Simulation summary

Q: What does LDA give for LiSrAlF6 (lithium strontium hexafluoroaluminate) [P-31c]?
A: The V/N is 12.0 A^3/atom.

Task: estimate the HSE06, corrected for spin-orbit coupling result for tetragonal zircon bismuth vanadium tetraoxide.
Answer: calculated lowest direct bandgap 3.58 eV

Experiment gives VSe2 (P-3m1) a bulk modulus of 46.5 GPa (1T trigonal, 300 K, high-pressure powder x-ray diffraction).
Task: estimate the PBE+D3, Reuss's bound, as under hydrostatic pressure result for 1T-vanadium(IV) selenide [P-3m1].
Answer: bulk modulus B0 40 GPa

Q: What does HSE give for CdCl2-type cobaltous chloride?
A: The static dielectric constant ε0 is 4.8.

Task: estimate the r2SCAN+D3 result for BaGd2ZnO5 [Pnma].
Answer: spin contribution to the Gd magnetic moment 6.86 Bohr magnetons

Experiment gives RuSe2 (Pa-3) a formation enthalpy of -38.6 kcal/mol (298 K).
Task: estimate the HSE06+D3 result for pyrite-type ruthenium diselenide.
Answer: E_f -0.75 eV atom⁻¹

When TlBiS2 (R-3m) is measured, the band gap is 0.4 eV.
Q: What does G0W0@PBE give for TlBiS2 [R-3m] (on the r2SCAN+rVV10 structure)?
A: The calculated lowest direct bandgap is 0.82 eV.

As measured, MnAl2O4 (Fd-3m) has a = 8.271 Å (spinel).
Q: What does GGA-PBE give for manganese(II) aluminate spinel?
A: The lattice constant a is 8.268 Å.

Task: estimate the r2SCAN+D4 result for TiOBr [Pmmn].
Answer: E_f -2.42 eV atom⁻¹

In experiments on Na2Se (Fm-3m), the volume is 26.31 Å³/atom (diffraction).
Task: estimate the LAK result for antifluorite disodium selenide.
Answer: V/N 25.6 A^3/atom

Experiment gives CaF2 (Fm-3m) a zone-centre LO phonon of 473 cm⁻¹ (fluorite).
Task: estimate the HSE result for CaF2 (calcium difluoride) [Fm-3m].
Answer: ω_max(Γ) with LO-TO splitting 469 1/cm and LO phonon frequency at Γ 469 1/cm

As measured, Na (Im-3m) has a = 4.291 Å (bcc).
Q: What does r2SCAN0 give for bcc elemental sodium?
A: The lattice constant a is 4.234 Å.